LDA predicts that cubic Cs₂NaScF₆ in No. 225 has a V/N of 15.8 A^3/atom.
GGA-PBE gives trigonal Cs₃ScV₂O₈ in No. 164 a V/N of 18.7 A^3/atom.
GGA-PBEsol gives chalcopyrite silver indium diselenide a V/N of 27.8 A^3/atom. Measurements on it find a volume of 27.00 Å³/atom (diffraction).
GGA-PBE gives cubic ordered ZnTe₀.₇₅S₀.₂₅ in No. 215 a V/N of 27.3 A^3/atom.
GGA-PBEsol predicts that rhombohedral As₃P in No. 166 has a V/N of 19.6 A^3/atom.
GGA-PBE predicts that MoGe in P6/mmm has a V/N of 18.3 A^3/atom.
GGA-PBEsol gives CuPt-ordered InAs₀.₅Sb₀.₅ a V/N of 31.4 A^3/atom.
MACE-MPA-0 (machine-learned potential) gives orthorhombic TiNbP₂ in No. 44 a V/N of 15.3 A^3/atom.
SevenNet-l3i5 (machine-learned potential) gives trigonal Sn₅SiC₆ in No. 157 a V/N of 15.1 A^3/atom.
GGA-PBE predicts that SnSi3 in P3m1 has a V/N of 23.9 A^3/atom.
GGA-PBE predicts that monoclinic ordered Mg₀.₂₅Cd₀.₂₅Zn₀.₁₂₅Hg₀.₃₇₅Te in No. 8 has a V/N of 35.1 A^3/atom.
MACE-MPA-0+D3(BJ) (machine-learned potential) gives monoclinic ordered In₀.₈Al₀.₂Sb in No. 8 a V/N of 33.4 A^3/atom.
MACE-MPA-0 (machine-learned potential) predicts that merenskyite (palladium ditelluride) has a V/N of 25.4 A^3/atom. When it is measured, the volume is 23.90 Å³/atom (113 K, diffraction).
SevenNet-0 (machine-learned potential) predicts that In2Si2O7 in C2/m has a V/N of 12.4 A^3/atom. In experiments on it, the volume is 11.89 Å³/atom (300 K, diffraction).
GGA-PBE gives monoclinic ordered CdS₀.₂₅Se₀.₇₅ in No. 8 a V/N of 28.9 A^3/atom.
GGA-PBEsol predicts that β-elemental mercury has a V/N of 23.9 A^3/atom. Measurements on Hg (P21/c) find a volume of 45.13 Å³/atom (diffraction).
GGA-PBE predicts that tetragonal ordered Cs₀.₅K₁.₅TaCl₆ in No. 115 has a V/N of 29.7 A^3/atom.
MACE-MPA-0 (machine-learned potential) predicts that trigonal NbSi₃C₄ in No. 156 has a V/N of 11.5 A^3/atom.
PET-MAD-S 1.6+D3(BJ) (machine-learned potential) gives trigonal lutetium trifluoride in No. 165 a V/N of 10.8 A^3/atom.
PBE+D3 gives tetragonal silver gallium ditelluride in No. 122 a V/N of 30.7 A^3/atom. Experimentally, it has a volume of 29.51 Å³/atom (diffraction).
GGA-PBEsol predicts that monoclinic CsReN₂F₂ in No. 15 has a V/N of 18.6 A^3/atom.
PET-MAD-S 1.6 (machine-learned potential) gives monoclinic ordered ZnGe₀.₅Si₀.₅N₂ in No. 7 a V/N of 10.8 A^3/atom.
GGA-PBEsol predicts that tetragonal diindium pentatelluride in No. 87 has a V/N of 33.2 A^3/atom. In experiments on In2Te5 (C2/c), the volume is 35.19 Å³/atom (diffraction).
GGA-PBEsol gives Sc2TaNbO8 in Cm a V/N of 13.6 A^3/atom.